[MACE-MPA-0 (machine-learned potential)] BaCaRu2O6 (space group Imm2): volume = 12.7 Å³ per atom
[PBEsol] CuTaS3 (space group Pnma): volume = 19.0 Å³ per atom [expt.: volume 19.80 Å³/atom (diffraction)]
[PET-MAD-S 1.6+D3(BJ) (machine-learned potential)] IGZO (InGaZnO4) (space group R3m), uniaxially strained by +0.8% along [11-20]: volume = 11.6 Å³ per atom
[PBE+D3(BJ)] ScB5N6 (space group P-6m2): volume = 10.1 Å³ per atom
[r2SCAN] silver antimony telluride (AgSbTe2) (space group R-3m): volume = 28.3 Å³ per atom [expt.: AgSbTe2 (P4/mmm): volume 27.91 Å³/atom (293 K, diffraction)]
[LDA] sodium borohydride (NaBH4) (space group P4_2/nmc), initially P42/nmc: volume = 8.1 Å³ per atom
[r2SCAN] hexagonal hafnium diboride: volume = 9.9 Å³ per atom [expt.: volume 9.90 Å³/atom (diffraction)]
[LDA] NbWCN (space group Cm): volume = 10.3 Å³ per atom